First-principles data

NiAl$_4$ (I4/m)
functional: r2SCAN meta-GGA
volume per atom: 14.3 Å³/atom

NiAs-type AlAs (P63/mmc)
functional: DFT (PBEsol)
volume per atom: 18.1 Å³/atom
measured: AlAs (F-43m): volume 22.67 Å³/atom (diffraction)

IrCo2RuSi4 (Pmmm), at 15 GPa
functional: SevenNet-l3i5 (machine-learned potential)
remark: doubtful: it relaxed to a cell whose proportions differ from the given one's by over 8%
volume per atom: 11.6 Å³/atom

Ag$_3$LaZr$_2$ (P4/mmm)
functional: DFT (PBEsol)
volume per atom: 21.6 Å³/atom

Ca$_3$Mg$_3$In$_2$Ga (P-62m)
functional: SOGGA
volume per atom: 25.5 Å³/atom

LuNi$_5$ (P6/mmm)
functional: DFT (PBEsol)
volume per atom: 12.7 Å³/atom
measured: volume 13.39 Å³/atom (diffraction)

Bi$_3$O (P6$_3$/mcm)
functional: r2SCAN meta-GGA
volume per atom: 23.7 Å³/atom

Sn2Si5C (I-4), +2.4% biaxial strain in the (001) plane
functional: GFN1-xTB (tight binding)
volume per atom: 20.6 Å³/atom